Computed values

Within r²SCAN, Ti2CoN2 (I4/mmm, no. 139) (remark: doubtful) is found to have a maximum local spin moment of 1.006 μB.
Within optPBE-vdW, FeO2Br (C2/m, no. 12) (at the lattice parameters of FeO2I) is found to have a maximum local spin moment of 3.704 μB.
CoTiCl6 (R-3, no. 148) (at the lattice parameters of MnTiCl6) was studied in DFT-LDA, where its maximum local spin moment equals 2.435 μB.
Within GGA-PBEsol, Mn6S4SeTe (Cm, no. 8) (at the lattice parameters of Cd6S4SeTe) is found to have a maximum local spin moment of 4.497 μB.
RbZnCrF6 (P312, no. 149) was studied in rMGGAC, where its maximum local spin moment equals 2.865 μB.
L10 PtMn (+2% (100) biaxial strain) was studied in HSE, where its maximum local spin moment equals 4.310 μB. Measurements on unstrained PtMn (tetragonal, P4/mmm) find an ordered moment of 4.3 μB (for Mn, 290 K).
CrFeIr2 (Pmmm) (+1% biaxial strain in the (001) plane) was studied in HSE (remark: doubtful: the run may have ended in a false, metastable or unconverged electronic or spin state), where its maximum local spin moment equals 3.461 μB.
C12H11Cl3CoN6 (P-1, no. 2) was studied in HSE06+D3(BJ), where its maximum local spin moment equals 2.632 μB.
Within r²SCAN+D3(BJ), ReF6 (P-31m, no. 162) is found to have a maximum local spin moment of 0.843 μB.
CaMnSb2 (P4/nmm, no. 129) (+3% biaxial strain in (001), no Poisson relaxation) was studied in r²SCAN, where its maximum local spin moment equals 4.135 μB, its strain energy equals 17.78 meV/atom and its half-trace of the in-plane stress tensor (compression negative) equals 3.373 GPa.
Within N12, Ti2MnPd2CoAl2 (P-4m2) (remark: doubtful) is found to have a maximum local spin moment of 0.362 μB.
Cs2LiCrH6 (P-3m1, no. 164) (spins antiparallel between neighbouring (10-11) planes) was studied in HSE, where its maximum local spin moment equals 2.123 μB.
Within r²SCANh, HfCrRuAl (F-43m) (+1.6% biaxial strain in the (111) plane) is found to have a maximum local spin moment of 3.431 μB.
Within PBEsol+U, In2MnZnF6 (Fm-3m, no. 225) (ε_[110] = -1%, uniaxial) is found to have a maximum local spin moment of 4.236 μB, a strain energy of 0.318 meV/atom and a uniaxial stress (+ tensile, − compressive) of -0.610 GPa.
Within rSCAN, ScFeO3 (P4mm) is found to have a maximum local spin moment of 3.890 μB. Experimentally, ScFeO3 (R3c) has an ordered moment of 3.71 μB (for Fe, 5 K, neutron powder diffraction).
Within PBEsol+U, Mg2VO3 (Immm, no. 71) (ε_[010] = +2%, uniaxial) is found to have a maximum local spin moment of 2.472 μB.